Task: estimate the r2SCAN result for Zr7TaN8 (space group Fm-3m).
Answer: magnetic moment per atom 0.00 μB per atom

Task: estimate the r2SCAN result for a (110)-oriented Ga2MoO6 surface (space group #136).
Answer: ionization potential 7.65 eV

Q: What does r2SCAN give for a (310)-oriented AgIr3O8 surface (space group #71)?
A: The E_vac − E_F is 6.16 eV.

Task: estimate the r2SCAN result for AsSeY (space group #62).
Answer: bulk elastic modulus 79 GPa

In experiments on Bi2Ti2O7 (pyrochlore, Fd-3m), the band gap is 2.8 eV (approximate).
Task: estimate the r2SCANh result for Bi2Ti2O7 (bismuth pyrotitanate) (space group #19).
Answer: calculated band gap 3.58 eV

Task: estimate the r2SCAN+rVV10 result for a (201)-oriented Ca4LiNaO2Sb2 surface (space group #123).
Answer: surface formation energy 1.01 J/m2

Q: What does r2SCAN give for the (001) surface of Cs2VSe3 (space group C2/m)?
A: The surface formation energy is 0.16 J/m2.

Task: estimate the r2SCAN result for Nb5In2Si (space group I4/mcm).
Answer: magnetic moment per atom 0.00 μB per atom

Q: What does Boltzmann equation in PET-MAD, on a structure that the potential relaxed and DFT didn't give for Cs4BeBiAs (space group P21/m) (temperature: 300)?
A: The MLIP-BTE fraction of phonon thermal conductivity arising from intermode tunneling at room temperature is 27.89 %, the four-phonon scattering rate normalized to the total rate for heat-carrying phonons at room temperature (BTE with MLP force constants) is 25.5 %, the MLIP-BTE mean free path Λ_50 at 50% thermal conductivity accumulation at room temperature is 10.5 nm, the phonon thermal conductivity along a at room temperature from the BTE with MLIP force constants is 0.33 W/(m·K), the κ_ph,b (300 K, MLIP + BTE) is 0.30 W/(m·K) and the lattice thermal conductivity along the c axis at room temperature (BTE, MLIP) is 0.33 W/(m·K).

In experiments on Cd2CuInSe4 (alloy, F-43m), the band gap is 1.05 eV.
Q: What does HSE06 give for Cd2CuInSe4 (space group #121)?
A: The calculated minimum direct energy gap is 1.04 eV.

Q: What does r2SCAN give for HNV2 (space group #164)?
A: The ρ(300 K) for 8 nm × 8 nm wire from r2SCAN is 23.9 uOhm cm.

Task: estimate the r2SCAN result for F17K3Sr5Th (space group #6).
Answer: formation energy per atom -3.97 eV atom⁻¹

Q: What does r2SCAN give for N8Sc5Ti3 (space group #166)?
A: The shear modulus of elasticity is 189 GPa and the modulus of elasticity is 450 GPa.

Experimentally, MnB2 (P6/mmm) has a density of 5.3 g/cm³.
Q: What does revTPSS give for ReB2-type manganese diboride (space group #194)?
A: The ρ_calc is 5.61 g cm⁻³ and the electronic density of states at the Fermi level N(E_F) is 0.30 per eV per atom.

Task: estimate the r2SCAN result for cubic zirconium pyrovanadate (space group #205).
Answer: volume per atom 17.7 Å³ per atom

Q: What does r2SCAN give for a (010)-oriented AlLiMg2NaO12P3 surface (space group #45)?
A: The surface formation energy is 1.60 J/m2.